F3 Li1 Ni1 in R-3, no. 148, neutral vacant Ni site (VNi) (site 2 of 2), 40 atoms per supercell, pure elements as reference by BEEF-vdW (remark: doubtful: it includes the strain energy of another functional's geometry) => formation enthalpy 2.86 eV
K1 P1 Zn1 in P-6m2, no. 187 by LDA (remark: doubtful: it includes the strain energy of another functional's geometry) => heat of formation -0.46 eV per atom
Al2 Nb3 in P4/mbm, no. 127 by HSE => calculated band gap 0.00 eV
Rb2Cs2Au8AsP3 in C222 by r²SCAN (remark: doubtful) => real part of the complex refractive index at 589 nm 3.621
Al12 Ga3 Zn1 in P4/mmm, no. 123, In-for-Al substitution (InAl) (site 3 of 5), 1 of 24 replaced by GGA-PBEsol => density of states within about 0.4 eV of the Fermi energy 0.371 states/eV per atom
chalcopyrite CuGaSe2 in I-42d, Na substituting for Cu, 1 in 8 by GW (G₀W₀@PBE) => calculated largest E$_g$ near the Fermi energy 0.748 eV, calculated energy separation between the highest filled and lowest empty states 0.748 eV [observed: undoped CuGaSe2 (I-42d): band gap = 1.68 eV (bulk)]
C4N2H12Br in P21/c by r²SCAN => heat of formation -0.29 eV per atom
ordered Ga$_{0.4}$Al$_{0.6}$N in C2/m, no. 12 by LDA => calculated band gap 2.38 eV [observed: Ga0.4Al0.6N (alloy, wurtzite, P63mc): band gap = 4.72 eV (film, 295 K, optical transmission)]
Ge1 Mo5 Nb6 in C2/m, no. 12 by mTASK => density of states within about 0.4 eV of the Fermi energy 0.542 states/eV per atom
CeCoGe3 in I4mm, Zr substituting for Ce, 1 in 5 by r²SCAN => lattice constant a 4.265 Å, length of lattice vector c 9.675 Å, mean distance between the dopant and its 17 nearest neighbours 3.227 Å, lattice volume change on a per-atom basis -1.220 %
Ni1 Pd2 Rh7 in C2, no. 5 by r²SCAN+rVV10 => net magnetization 0.34 μB per atom
Ni3Au2Zn3 in P-4m2 by GGA-PBEsol => heat of formation -0.16 eV per atom